| crystal | space group | case | functional | remark | result | experiment |
|---|---|---|---|---|---|---|
| Be$_3$Cd$_3$Se$_2$Te$_4$ | P3m1, no. 156 | - | PBEsol | - | formation energy from the elements -0.31 eV atom⁻¹ | - |
| S$_3$SnTeZr | P3m1, no. 156 | - | optB88-vdW | - | lowest zone-center optical phonon frequency (negative if imaginary) 22.71 1/cm | - |
| Ti2Pd3 | C2/m | - | SG4 | - | average volume per atom 14.9 Å^3/atom | Ti2Pd3 (Cmcm): volume = 15.33 Å³/atom (diffraction) |
| Hf$_3$S$_6$Se$_4$Zr$_2$ | P3m1, no. 156 | at 0.5 GPa | r²SCAN+D3(BJ) | without LO-TO splitting | highest phonon wavenumber at q = 0 (without LO–TO splitting) 347 1/cm | - |
| Ir$_4$Ni intermetallic | I4/m, no. 87 | - | PBEsol | - | c$_{33}$ 540.9 GPa; c$_{44}$ 232.4 GPa; Hill-averaged Poisson ratio 0.272; polycrystalline longitudinal sound velocity 5.463 km s⁻¹; speed of sound (shear waves, polycrystal) 3.058 km s⁻¹; θ$_D$ from the mean sound velocity 426.6 K | - |
| AsBiGa$_3$P | Imm2, no. 44 | - | HSEsol | - | calculated band gap 0.21 eV | - |
| Ni3PdZn4As4 | P-43m | - | HSEsol | - | average volume per atom 15.0 Å^3/atom | - |
| mercury magnesium selenide (HgMgSe$_2$) | Pmc2$_1$, no. 26 | +1.2% biaxial strain in the (001) plane | vdW-DF3-opt1 | - | average volume per atom 28.1 Å^3/atom | - |
| La$_4$IrZn$_3$ intermetallic | P4/mmm, no. 123 | - | PET-OMat-S (machine-learned potential) | - | bulk elastic modulus 55 GPa | - |
| magnesium lead tin selenide (MgPbSn$_4$Se$_6$) | P2/m, no. 10 | - | SevenNet-l3i5 (machine-learned potential) | - | formation energy from the elements -0.56 eV atom⁻¹ | - |
| Ga$_2$STe | P6$_3$mc, no. 186 | at 4 GPa | PET-OMat-S+D3(BJ) (machine-learned potential) | - | lowest zone-center optical phonon frequency (negative if imaginary) 28.14 1/cm | - |
| WPtRu intermetallic | P4/nmm, no. 129 | - | PET-OMat-S (machine-learned potential) | - | average volume per atom 15.2 Å^3/atom | - |